Simulation summary

r²SCAN predicts that Ag2BiSnO6 (C2) has a bulk modulus K of 61 GPa.

r²SCAN predicts that Cs4NaPbNS3 (P1) has a calculated density of 4.04 g cm⁻³, an energy relative to the most stable decomposition products of 56 meV/atom and a cohesive energy E_c of 3.01 eV atom⁻¹.

r²SCAN predicts that body-centered tetragonal Sn (I4/mmm) has a cell volume per atom of 27.3 Å3/atom. Experimentally, it has a volume of 29.51 Å³/atom (diffraction).

r²SCAN+rVV10 gives PbSnI3 (P-3m1) a cell volume per atom of 43.6 Å3/atom.

r²SCAN predicts that the (211) surface of PdPbSe (P213) has an E_surf of 0.55 J/m².

r²SCAN predicts that Rb3CdO5N (C2/c) has a magnetic moment of 0.00 Bohr magnetons per atom.

r²SCAN+rVV10 predicts that SnIn2S5 (Cm) has a calculated E_g of 0.00 eV.

r²SCAN gives AlCo2Mn5 (P4/mmm) (remark: not an altermagnet) a current spin polarization along the optimal direction of 0.00 %, a largest altermagnetic band splitting of 0.00 eV and an average altermagnetic spin splitting of 0.000 eV.

r²SCAN gives Ni2CoB2 (Pnnm) a formation energy of -0.27 eV atom⁻¹.

r²SCAN gives Pt2MoTi (P21/m) a calculated density of 14.45 g cm⁻³, an energy relative to the most stable decomposition products of 129 meV/atom, a cohesive energy E_c of 6.03 eV atom⁻¹ and a density of states at the Fermi level of 0.51 per eV per atom.

PBEsol+DMFT at 600 K with a fixed double counting, paramagnetic predicts that Nb6Fe7Al16 (Fm-3m) (double counting: fixed, bands: pbesol, kelvin: 600) has a paramagnetic DMFT band gap of 0.0 eV, a DMFT mass renormalization of 1.63, a coefficient of the T-linear electronic heat capacity per formula unit in DMFT of 121.3 mJ/(mol K²), a largest long-time local moment (z component, paramagnetic DMFT) of 0.69 μB and a largest instantaneous local magnetic moment along one axis from DMFT of 1.80 μB.

r²SCAN gives spherocobaltite (CoCO3) a magnetic moment of 0.00 Bohr magnetons per atom.

r²SCAN predicts that Cu3Ti2TaO8 (C2) has a calculated density of 5.57 g cm⁻³, an energy relative to the most stable decomposition products of 121 meV/atom and a cohesive energy E_c of 5.94 eV atom⁻¹.

r²SCAN predicts that CNCl (Pmmn) has a formation energy of 0.34 eV atom⁻¹.

r²SCAN+rVV10 predicts that SnInSiN3 (P63) has a formation energy of -0.36 eV atom⁻¹.

r²SCAN predicts that Mn3SiB (Pm-3m) has a magnetic moment of 1.93 Bohr magnetons per atom.

r²SCAN gives Al5Mn3 (I-42d) a bulk modulus K of 97 GPa.

r²SCAN gives YCuTe2 (P3m1) a cell volume per atom of 28.2 Å3/atom.

r²SCAN gives the (114) surface of BaHgO2 (I4/mcm) an E_surf of 0.49 J/m².

r²SCAN predicts that the (130) surface of ScAsS (Cmcm) has an electron work function of 4.85 eV.

r²SCAN+rVV10 predicts that VPt2Sb3 (P-6m2) has a cell volume per atom of 20.9 Å3/atom.

r²SCAN predicts that CoThYC2 (I4mm) has a largest atom-resolved magnetic moment of 1.63 μB, a μ_0M_s of 0.00 T, an abs((N_↑ − N_↓)/(N_↑ + N_↓)) at E_F of 0.00 % and an energy by which FM order is favored over the best competing order of -16 meV per magnetic atom.

r²SCAN+rVV10 predicts that CoScVS4 (Cm) has a calculated E_g of 0.77 eV.

r²SCAN+U predicts that MnF3 (P212121) has a largest atom-resolved magnetic moment of 3.28 μB, a μ_0M_s of 0.93 T and an energy by which FM order is favored over the best competing order of 6 meV per magnetic atom. Experiment gives MnF3 (monoclinic, C2/c) an ordered moment of 4 μB (for Mn, neutron diffraction).

r²SCAN gives Zn3CuPd2 (P4/mmm) (NM calculation) a calculated density of 9.73 g cm⁻³, a cohesive energy E_c of 3.17 eV atom⁻¹ and a density of states at the Fermi level of 0.255 per eV per atom.

r²SCAN+DMFT at 600 K with a fixed double counting predicts that zinc-blende MnN (double counting: fixed, bands: r2scan, kelvin: 600) has a percentage of magnetic-ion-derived states at the poorer edge of the DMFT gap E_g, reported as 0 if E_g is zero or set by a wide band of 0.00 %.

r²SCAN gives Fe6TeO12 (R-3) a formation energy of -1.48 eV atom⁻¹.

HSE predicts that TiAgLi4Si2O9 (P4mm) has a cell volume per atom of 10.9 Å3/atom.

r²SCAN+U predicts that Mg2MnSc2V3O2(PO4)4(OH)F (P1) has a largest atom-resolved magnetic moment of 4.10 μB, a μ_0M_s of 0.00 T and an energy by which FM order is favored over the best competing order of -45 meV per magnetic atom.

r²SCAN gives CuSiP2 (I-42d) a magnetic moment of 0.00 Bohr magnetons per atom.

r²SCAN gives monoclinic Nb6C5 (C2/m) (NM calculation) an elastic shear modulus of 168 GPa and a Young's modulus (Y) of 412 GPa.

r²SCAN gives Sc11ZrCo7B16 (P6/mmm) a formation energy of -0.64 eV atom⁻¹.